Simulation summary

Within PBEsol, Cd₂SnSe₂Te in No. 156 (P = 3 GPa) is found to have a volume of 24.0 Å3/atom. SnHfCl₈ in No. 3 was studied in PET-MAD-S 1.6+D3(BJ) (machine-learned potential), where its volume equals 27.0 Å3/atom. In4C2Ge in R3m (at 3 GPa) was studied in PET-OMat-S (machine-learned potential), where its volume equals 20.0 Å3/atom. CaSi2 in Fm-3m was studied in PBEsol, where its volume equals 23.0 Å3/atom. Experiment gives CaSi2 (P-3m1) a volume of 22.25 Å³/atom (diffraction). Within PBEsol, MoBi₂O₆ in No. 64 (P = 12 GPa) is found to have a volume of 12.0 Å3/atom. Experiment gives MoBi2O6 (Pca21) at ambient pressure a volume of 13.62 Å³/atom (diffraction). AlNiCoTi in No. 99 was studied in PET-OMat-S (machine-learned potential), where its volume equals 12.7 Å3/atom. Within rigid-ion Morse (force field), Si₂GeO₆ in No. 21 (under biaxial strain of -1.5% in the (100) plane) is found to have a volume of 14.7 Å3/atom. Hf3ZrO8 in P-4m2 (+2% biaxial strain in the (100) plane) was studied in r²SCAN, where its volume equals 11.3 Å3/atom. Within PBE, ordered SnS₀.₅Se₀.₅ in No. 25 is found to have a volume of 26.8 Å3/atom. ordered Ga₀.₅Al₀.₅Sb in No. 160 was studied in r²SCAN, where its volume equals 29.2 Å3/atom. Within revPBE, ordered PtNiGe₀.₅Si₁.₅ in No. 6 is found to have a volume of 14.5 Å3/atom. MnO₂ in No. 102 (ε_[110] = +1%, uniaxial) was studied in PET-OMat-S (machine-learned potential), where its volume equals 9.8 Å3/atom. Experimentally, unstrained MnO2 (P42/mnm) has a volume of 9.30 Å³/atom (diffraction). wurtzite GaN (under biaxial strain of +1.5% in the (0001) plane) was studied in PBEsol, where its volume equals 11.6 Å3/atom. When unstrained GaN (P63mc) is measured, the volume is 11.52 Å³/atom (diffraction). Within r²SCAN, Zn₇S₄Se₃ in No. 160 (under biaxial strain of -0.8% in the (0001) plane) is found to have a volume of 20.7 Å3/atom. In3AlN4 in R-3m was studied in r²SCAN+rVV10, where its volume equals 11.4 Å3/atom. Within PET-OMat-S (machine-learned potential), Ta₄W₃ in No. 160 is found to have a volume of 17.8 Å3/atom. Within PBE+U, SnCrAg₂O₅ in No. 1 is found to have a volume of 14.9 Å3/atom. Within GFN1-xTB (tight binding), Ni₄CoSi₁₀ in No. 71 (under biaxial strain of -1% in the (100) plane) is found to have a volume of 14.5 Å3/atom. alpha-B in R-3m was studied in CHGNet 0.3.0 (machine-learned potential), where its volume equals 7.3 Å3/atom. Measurements on it find a volume of 7.32 Å³/atom (diffraction). InAl2N3 in Cm (+1% biaxial strain in the (010) plane) was studied in PBEsol, where its volume equals 12.2 Å3/atom. Within MACE-MPA-0 (machine-learned potential), FeCoO2 in P3m1 (-0.75% uniaxial strain along [0001]) is found to have a volume of 10.6 Å3/atom. Within PBE+U, VMn₂Cs₃O₈ in No. 164 is found to have a volume of 17.8 Å3/atom. Within MACE-MPA-0 (machine-learned potential), GdYV2O8 in I-4m2 is found to have a volume of 14.1 Å3/atom. LuMn4Al8 in I4/mmm (at 4 GPa) was studied in r²SCAN, where its volume equals 13.8 Å3/atom. Within PBEsol, Cu₂Sc in No. 139 (P = 10 GPa) is found to have a volume of 13.5 Å3/atom. γ-Ge3N4 in Fd-3m was studied in PBE, where its volume equals 10.3 Å3/atom. GaB₃N₂As₂ in No. 25 was studied in rVV10, where its volume equals 14.7 Å3/atom. Within PBE, MnCdTe₂ in No. 8 is found to have a volume of 33.9 Å3/atom. ordered Si₀.₅Ge₀.₅ in No. 164 (under biaxial strain of +2.4% in the (112̄0) plane) was studied in GFN1-xTB (tight binding), where its volume equals 23.8 Å3/atom. α-Ta₅Si₃ in No. 140 (under biaxial strain of +2.4% in the (001) plane) was studied in PBEsol, where its volume equals 16.1 Å3/atom. In the lab, unstrained Ta5Si3 (I4/mcm) shows a volume of 15.44 Å³/atom (diffraction). SnCl₄ in No. 13 was studied in PBE+D3(BJ), where its volume equals 27.2 Å3/atom. Ti₂LaKO₆ in No. 38 was studied in PET-MAD-S 1.6 (machine-learned potential) (remark: doubtful), where its volume equals 11.9 Å3/atom.